First-principles data

formula	space group	case	theory	remark	result	experimental value
GeSi₂N₄	Cc	neutral silicon monovacancy (site 1 of 2), 28-atom host supercell	PBE	-	mean outward shift of the defect site's first shell of neighbours 0.185 Å; largest shift of a host atom 0.277 Å	-
roquesite (CuInS₂)	-	(110) facet, slab thickness = 7.8 Å	PBEsol	-	ionization energy 5.14 eV	CuInS2 (I-42d): ionisation energy 5.05 eV
α-HfNBr	-	-	PBE+D3(BJ)	-	lattice constant a 3.553 Å; lattice constant b 4.104 Å; lattice constant c 8.624 Å; density 7.194 g/cm³; mean distance to the nearest neighbour 2.326 Å; mean spacing of the layers 8.624 Å	a = 3.561, b = 4.117, c = 8.644 Å (diffraction, on the paper's own axes)
Hf₂S	P6₃/mmc	-	PBEsol	-	density of states within about 0.2 eV of the Fermi level 0.425 states/eV per atom	-
Cd5S3Se2	Cm	-	PBE+D3	-	calculated widest gap near the Fermi level 0.616 eV; calculated gap between filled and empty levels 0.616 eV	-
NiMg	Pm-3m	(110) surface, 8.5 Å film	r²SCAN+rVV10	-	work function 3.94 eV	-
Ta3NbS8	P-3m1	-	optB88-vdW	-	density of states within about 0.4 eV of the Fermi level 0.490 states/eV per atom	-
Si₆C₅Sn	Pmm2	-	MACE-MPA-0 (machine-learned potential)	-	volume 12.4 Å³/atom	-
PtPd₂Bi₃	R3̄c	-	AM05	-	volume 22.5 Å³/atom	-
In₃AlO₆	R3	-	PBE	-	lattice constant a 5.392 Å; lattice constant c 14.26 Å	-
In₂AlP₃	I4̄m2	-	PBEsol	-	energy of formation -0.33 eV/atom	-
HfGeO₄	Cmmm	-	mBJ	-	calculated widest gap near the Fermi level 3.243 eV; calculated gap between filled and empty levels 3.243 eV	-
CoCuSi₄ (112̄0)	R3̄m	slab thickness = 3.8 Å	PBE	doubtful: it includes the strain energy of another functional's geometry	surface energy 1.14 J/m2	-
hcp Hf (101̄0)	-	slab thickness = 16.6 Å	r²SCAN	-	calculated band gap 0.00 eV	bulk Hf (hcp, P63/mmc): band gap 0 eV (a metal, no gap)
In₂Ga₂AlP₅ (112̄0)	R3m	slab thickness = 6.0 Å	PBE	-	mean distance to the nearest neighbour 2.416 Å; distance between the film's outermost nuclei 4.752 Å; shortest distance between two atoms 2.333 Å	-
Ca₂AgSi	-	slab model of the (010) surface, approximately 8 Å thick, indexed in the ordered unit cell, with Hg on the outermost Ag sites	PBE	-	mean distance to the nearest neighbour 2.858 Å; height between the outermost atoms 6.123 Å; distance from a replaced site to the nearest atom of the rest of the film 2.589 Å	-
Zn₃S₂Se	P3m1	bismuth on the selenium site (site 1 of 2), substituted fraction x = 1/8	PBE	doubtful: the moment doesn't fit the electron count, so bands are partly filled on this k-mesh	net spin moment of the cell 0.556 μB; largest spin moment on one atom 0.094 μB	-
WMoS₂Se₂	Pm	two-dimensional structure, 1-layer slab	SevenNet-l3i5+D3(BJ) (machine-learned potential)	-	cleavage energy 0.53 J/m2	-
GeSi₃C₃Sn (112̄0)	P3m1	slab thickness = 6.8 Å	PBE	-	surface energy 0.84 J/m2	-
Li6MnCl8	Fm-3m	-	RPBE	-	largest spin moment on one atom 4.351 μB	-
Zr₂Sc₂InGa	P6̄m2	-	PBE	-	energy of formation -0.29 eV/atom	-
RbO (100)	Immm	slab thickness = 10.4 Å	WC	doubtful: it includes the strain energy of another functional's geometry	surface energy 0.41 J/m2	-
Sc₄O₃SeS₂	C2	-	PBE	-	longitudinal speed of sound in a polycrystal 6.679 km/s; transverse speed of sound in a polycrystal 3.387 km/s; elastic Debye temperature 443.6 K	-
matlockite-type SrFBr	P4/nmm	(100) surface, 10.4 Å film	PBE0@PBE	-	ionization energy 7.06 eV	-
1T-SnSSe	-	phosphorus on the selenium site, 16.7% P doping, +0.75% biaxial strain in the (0001) plane	LDA	-	calculated gap between filled and empty levels 0.000 eV	-
MgSiP₂	R3̄m	-	PBE	-	volume 16.7 Å³/atom	MgSiP2 (I-42d): volume 20.65 Å³/atom (diffraction)
W₄Te₃S₅	-	two-dimensional structure	LDA	-	calculated band gap 0.00 eV	-
SnSi₁₁	C2	-	mBJ	doubtful	mean electron mass 0.29 m_e	-
GaAlP₂ (112̄0)	P3m1	slab thickness = 5.8 Å	PBE	-	mean distance to the nearest neighbour 2.347 Å; distance between the film's outermost nuclei 4.254 Å; shortest distance between two atoms 2.318 Å	-
Mn₂P	P6̄2m	-	r²SCAN	-	density of states within about 0.4 eV of the Fermi level 0.583 states/eV per atom; spin polarisation near the Fermi level -61.09 %; largest spin moment on one atom 3.078 μB	ordered moment 0.02 μB (hexagonal, for Mn, 4.2 K, Mn I site)
CaFeP₂O₇	P1̄	neutral antisite calcium on the iron sublattice, 44-atom host supercell	PBEsol	-	mean outward shift of the defect site's first shell of neighbours 0.161 Å; largest shift of a host atom 0.287 Å	-
Hg₅SSe₂Te₂	Cm	-	PBEsol	-	lattice constant a 7.629 Å; lattice constant b 4.402 Å; lattice constant c 18.21 Å	-